Cd2HgCl6 (C2/m) | GLLB-SC | calculated smallest direct gap 4.639 eV
α-quartz SiO2 (P3221) | HSE06@PBE | calculated smallest direct gap 7.877 eV [expt.: SiO2 (P42/mnm): optical gap 8.75 eV (single crystal, 290 K, optical absorption threshold)]
BiSbSe2I2 (P21/m) | HSEsol | calculated smallest direct gap 1.928 eV
Al3NPAs (P3m1) | LAK (remark: doubtful: the gap is so narrow that the bands may be crossed or inverted) | calculated smallest direct gap 0.070 eV
muriate of potash, (110) surface slab, roughly 8 angstroms thick | PBE+D3(BJ) | calculated smallest direct gap 4.542 eV
LaAgO2 (R-3m), (11-20) surface plane, film thickness 7.7 Å | PBE | calculated smallest direct gap 2.739 eV
SnBiSbTe4 (R3m) | LDA | calculated smallest direct gap 0.235 eV
ordered Zn0.5Hg0.5Se0.5Te0.5 (R3m), (11-20) surface plane, film thickness 6.4 Å | PBEsol | calculated smallest direct gap 1.209 eV
ordered WSe0.5Te1.5 (C2/m), atomically thin sheet, 2-layer-thick film | LDA | calculated smallest direct gap 1.098 eV
delafossite CuInO2 (R-3m), (11-20) surface, 6.7 Å film | r2SCAN | calculated smallest direct gap 0.550 eV
In2GaSb3 (Imm2), (010) surface, 20.3 Å film | LDA (remark: doubtful: the gap is so narrow that the bands may be crossed or inverted) | calculated smallest direct gap 0.080 eV
ordered Ga0.6Al0.4Sb (R3m), (11-20) surface plane, film thickness 8.8 Å | AM05 | calculated smallest direct gap 1.081 eV [expt.: Ga0.6Al0.4Sb (alloy, F-43m): band gap 1.16 eV (300 K, cast ingot, p-type 8.6e17 to 2.8e18 cm-3, optical)]
ordered Hf0.5Ti0.5AsBr (Pm), atomically thin sheet, 1 ML | HSEsol | calculated smallest direct gap 1.944 eV
CsRbClI (R3m), (11-20) surface, 5.1 Å film | PBE | calculated smallest direct gap 3.747 eV
CdZnO2, (11-20) film, about 8 Å thick (on the ordered crystal's own axes), with Mg for the outermost Cd | PBEsol | calculated smallest direct gap 1.147 eV
2-manganese tetraphosphide (P-1), (001) surface plane, film thickness 9.8 Å | PBE (remark: doubtful: the gap is so narrow that the bands may be crossed or inverted) | calculated smallest direct gap 0.223 eV [expt.: bulk MnP4 (monoclinic 8-layer (8L), C2/c): band gap 0.28 eV (single crystal, thermal gap, twice the resistivity activation energy, resistivity vs temperature)]
Li3AuH4O4 (Cm), sheet, 1 layer | PBE0@PBE | calculated smallest direct gap 4.660 eV
LiC (Immm), (100) surface, 7.3 Å film | HSE06@PBE | calculated smallest direct gap 4.891 eV
ordered Hf0.5Zr0.5Se2 (P21/m), (010) surface plane, film thickness 4.0 Å | HSE06@PBE | calculated smallest direct gap 2.695 eV
4H-carborundum (P63mc), (10-10) surface plane, 10.7 Å film with H-terminated surfaces | HSE06 | calculated smallest direct gap 3.563 eV [expt.: bulk SiC (3C, F-43m): smallest direct gap 6.0 eV (298 K)]
Ge4H, atomically thin sheet | HSE06 | calculated smallest direct gap 0.761 eV
rock-salt PbSe (Fm-3m) | r2SCAN+rVV10 | calculated smallest direct gap 0.565 eV [expt.: smallest direct gap 0.29 eV (rocksalt, 300 K)]
β-GaAlO3, (001) surface plane, film thickness 5.6 Å | HSE06@PBE | calculated smallest direct gap 3.911 eV [expt.: GaAlO3 (alloy, R-3c): band gap 6.45 eV (film, XPS energy-loss onset)]
ordered Sc0.5Ga0.5N (P3m1), (11-20) surface plane, film thickness 6.7 Å | PBEsol | calculated smallest direct gap 2.064 eV
KMgSb (P4/nmm), (100) surface, 14.5 Å film | HSE06@PBE | calculated smallest direct gap 1.556 eV
CdHgZnTe3 (Imm2), (010) surface plane, film thickness 6.9 Å | HSE06@PBE | calculated smallest direct gap 1.815 eV
tungsten disulphide (P63/mmc), atomically thin sheet, 2-layer-thick film | PBEsol | calculated smallest direct gap 1.879 eV [expt.: bulk WS2 (P63/mmc): smallest direct gap 2.0 eV (300 K, A exciton transition energy, exciton binding not added)]
CdHgZnSe3 (P3m1), (11-20) surface plane, film thickness 8.4 Å | PBEsol | calculated smallest direct gap 1.123 eV
ScCl3 (R-3), sheet, 1 layer | PBE+D3(BJ) | calculated smallest direct gap 3.849 eV
ordered SnS1.5Se0.5 (Pmc21), atomically thin sheet, 2-layer-thick film | PBE+D3(BJ) | calculated smallest direct gap 1.033 eV
tetragonal WO3 (P4/ncc), (100) surface, 5.2 Å film | PBEsol | calculated smallest direct gap 2.779 eV [expt.: bulk WO3 (P21/c): smallest direct gap 3.5 eV (direct optical gap, photoelectrochemical)]
TaNO (C2/m), (100) surface, 6.2 Å film | PW91 | calculated smallest direct gap 2.476 eV [expt.: bulk TaNO (C2/m): smallest direct gap 2.59 eV (powder, optical)]